Simulation summary

ordered NbMoGe0.5Si3.5 [#99]; rev-vdW-DF2; atomic volume: 14.5 A^3/atom
CdZn5S6 [#156], external pressure of 1 GPa; DFT-r2SCAN; atomic volume: 20.2 A^3/atom
HfTiNbN3 [I4mm]; PET-OMat-S (machine-learned potential); atomic volume: 10.9 A^3/atom
Ba2AlTaO6 [#123]; DFT (LDA); atomic volume: 12.4 A^3/atom
C14 ZrMn2 [P63/mmc]; MACE-MPA-0 (machine-learned potential); atomic volume: 14.5 A^3/atom
BaTi3O6 [#123]; DFT-PBE; atomic volume: 12.2 A^3/atom
Ti2WMoTe8 [P-6m2], +1.6% uniaxial strain along [1-100]; rev-vdW-DF2; atomic volume: 26.5 A^3/atom
ordered Sn0.2Si0.3Ge0.5 [#119]; MACE-MPA-0 (machine-learned potential); atomic volume: 24.4 A^3/atom
LaRhGe3 [#107], -1.2% biaxial strain parallel to (110); MACE-MPA-0 (machine-learned potential); atomic volume: 20.0 A^3/atom
ordered Ga0.4Al0.6Sb [#44], -0.75% biaxial strain parallel to (100); DFT-PBEsol; atomic volume: 28.7 A^3/atom
ordered Ga0.2Al0.8P0.2As0.8 [#160], +2% biaxial strain parallel to (0001); GFN1-xTB (tight binding); atomic volume: 22.6 A^3/atom
stishovite (SiO2) [#136], external pressure of 6 GPa; PBE+D3; atomic volume: 7.8 A^3/atom; vs measured: SiO2 (P42/mnm) at ambient pressure: volume 7.77 Å³/atom (diffraction)
ordered SnSe0.5Te0.5 [#166], external pressure of 1.5 GPa; DFT-PBEsol; atomic volume: 27.8 A^3/atom
cubic Li3Bi; DFT (LDA); atomic volume: 17.6 A^3/atom
ZnGeTe2 [P4/mmm]; DFT-PBEsol; atomic volume: 24.0 A^3/atom
O1-NiO2 [P-3m1], +0.75% biaxial strain in the (0001) plane; PET-OMAD-S+D3(BJ) (machine-learned potential); atomic volume: 9.6 A^3/atom